Simulation summary

r2SCAN meta-GGA gives Cr<sub>2</sub>Cs<sub>3</sub>Te<sub>6</sub>Tl<sub>3</sub> [P-62m, no. 189] a volume per atom of 45.2 A^3/atom.
DFT (PBE) predicts that B<sub>2</sub>Co<sub>4</sub>LaSi<sub>2</sub> [P-4, no. 81] has a volume per atom of 12.9 A^3/atom.
r2SCAN meta-GGA predicts that H<sub>7</sub>MgV<sub>2</sub> [I4mm, no. 107] has a volume per atom of 6.5 A^3/atom.
r2SCAN meta-GGA gives BeNi<sub>3</sub> [P4/mmm, no. 123] a volume per atom of 9.6 A^3/atom.
r2SCAN meta-GGA gives Ag<sub>2</sub>Ca<sub>6</sub>Mg [Immm, no. 71] a volume per atom of 32.9 A^3/atom.
DFT (PBE) gives ClCrCsO<sub>3</sub> [R3m, no. 160] a volume per atom of 31.1 A^3/atom.
r2SCAN meta-GGA predicts that BaFSbZn [P4/nmm, no. 129] has a volume per atom of 24.2 A^3/atom. When it is measured, the volume is 24.08 Å³/atom (293 K, diffraction).
DFT (PBE) gives AsCsMg [P4/nmm, no. 129] a volume per atom of 32.3 A^3/atom.